| Crystal | Space group | Functional | Remark | Result | measured |
|---|---|---|---|---|---|
| monoclinic WIr3O8 | P2/m, No. 10 | PET-OMat-S (machine-learned potential) | - | G_H 91.63 GPa; Young's modulus E in the Hill approximation 245.4 GPa; Poisson's ratio (Hill) 0.339; polycrystalline longitudinal elastic wave velocity v_l 5.869 km/s; isotropic aggregate V_S 2.897 km/s; θ_D from the mean sound velocity 432.0 K | - |
| monoclinic Sc2InAlN4 | P2/m, No. 10 | SevenNet-l3i5 (machine-learned potential) | - | G_H 83.06 GPa; Young's modulus E in the Hill approximation 216.7 GPa; Poisson's ratio (Hill) 0.305; polycrystalline longitudinal elastic wave velocity v_l 7.467 km/s; isotropic aggregate V_S 3.957 km/s; θ_D from the mean sound velocity 587.5 K | - |
| trigonal InGaAlSb3 | P3m1, No. 156 | DFT (PBEsol) | - | G_H 24.60 GPa; Young's modulus E in the Hill approximation 63.10 GPa; elastic constant C11 83.87 GPa; elastic constant C12 34.78 GPa; elastic constant C13 24.51 GPa; elastic constant C33 99.61 GPa | - |
| tetragonal Mg3SSe2 | I-4m2, No. 119 | r2SCAN meta-GGA | - | G_H 19.00 GPa; Young's modulus E in the Hill approximation 50.94 GPa; elastic constant C11 85.61 GPa; elastic constant C12 28.86 GPa; elastic constant C13 46.13 GPa | - |
| monoclinic ordered Pd2Ge0.5Si0.5 | C2/m, No. 12 | MACE-MPA-0 (machine-learned potential) | doubtful | G_H 34.89 GPa; Young's modulus E in the Hill approximation 96.02 GPa; Poisson's ratio (Hill) 0.376; polycrystalline longitudinal elastic wave velocity v_l 4.428 km/s; isotropic aggregate V_S 1.975 km/s; θ_D from the mean sound velocity 261.7 K | - |
| zinc blende hafnium carbide | F-43m, No. 216 | DFT (PBE) | - | G_H 30.77 GPa; Young's modulus E in the Hill approximation 86.72 GPa; elastic constant C11 173.9 GPa; elastic constant C12 151.7 GPa; elastic constant C44 59.04 GPa | HfC (Fm-3m): Young's modulus 428 GPa (nanoindentation); HfC (NaCl type, Fm-3m): shear modulus 182 GPa (298 K, sample density 11.94 g/cm3, not fully dense) |
| tetragonal CaSrAl7Ge | P4mm, No. 99 | PET-OMat-S (machine-learned potential) | - | G_H 17.22 GPa; Young's modulus E in the Hill approximation 46.80 GPa; elastic constant C11 75.62 GPa; elastic constant C12 37.79 GPa; elastic constant C13 43.82 GPa; elastic constant C33 104.1 GPa | - |
| trigonal ordered Hg0.5Zn0.5Se | P3m1, No. 156 | Stillinger-Weber (force field) | - | G_H 23.07 GPa; Young's modulus E in the Hill approximation 61.27 GPa; elastic constant C11 100.4 GPa; elastic constant C12 46.52 GPa; elastic constant C13 38.73 GPa; elastic constant C33 87.42 GPa | - |
| SnNF | F-43m | vdW-DF-C09 | doubtful | G_H 67.82 GPa; Young's modulus E in the Hill approximation 175.1 GPa; elastic constant C11 322.2 GPa; elastic constant C12 48.55 GPa; elastic constant C44 40.64 GPa; Poisson's ratio (Hill) 0.291 | - |
| Pb3MgS4 | R-3m | PET-MAD-S 1.6 (machine-learned potential) | - | G_H 29.21 GPa; Young's modulus E in the Hill approximation 75.44 GPa; elastic constant C11 89.26 GPa; elastic constant C12 40.17 GPa; elastic constant C13 46.26 GPa; elastic constant C33 99.70 GPa | - |
| trigonal Mg6S5Te | P3m1, No. 156 | PET-OMat-S (machine-learned potential) | - | G_H 16.67 GPa; Young's modulus E in the Hill approximation 44.97 GPa; elastic constant C11 74.41 GPa; elastic constant C12 40.64 GPa; elastic constant C13 36.93 GPa; elastic constant C33 69.33 GPa | - |
| tetragonal BaSrMoWO8 | I-4, No. 82 | PET-OMAD-S (machine-learned potential) | - | G_H 27.44 GPa; Young's modulus E in the Hill approximation 72.03 GPa; elastic constant C11 103.6 GPa; elastic constant C12 56.69 GPa; elastic constant C13 43.36 GPa; elastic constant C33 88.02 GPa | - |
| beta-Sn3N4 | P63/m | DFT (PBEsol) | - | G_H 32.15 GPa; Young's modulus E in the Hill approximation 88.13 GPa; elastic constant C11 143.0 GPa; elastic constant C12 106.3 GPa; elastic constant C13 69.96 GPa; elastic constant C33 256.5 GPa | Sn3N4 (γ, spinel, Fd-3m): shear modulus 64 GPa (nanoindentation) |
| tetragonal FeMn2CSn | P4/mmm, No. 123 | SevenNet-0 (machine-learned potential) | - | G_H 50.66 GPa; Young's modulus E in the Hill approximation 139.8 GPa; elastic constant C11 287.6 GPa; elastic constant C12 137.8 GPa; elastic constant C13 137.6 GPa; elastic constant C33 345.5 GPa | - |
| YHfFe4 | F-43m | PET-OMat-S (machine-learned potential) | - | G_H 52.12 GPa; Young's modulus E in the Hill approximation 131.2 GPa; elastic constant C11 151.3 GPa; elastic constant C12 60.32 GPa; elastic constant C44 57.08 GPa | - |
| Pb3SnSe4 | Cmmm | GFN1-xTB (tight binding) | - | G_H 48.22 GPa; Young's modulus E in the Hill approximation 124.5 GPa; Poisson's ratio (Hill) 0.291; polycrystalline longitudinal elastic wave velocity v_l 4.313 km/s; isotropic aggregate V_S 2.342 km/s; θ_D from the mean sound velocity 266.3 K | - |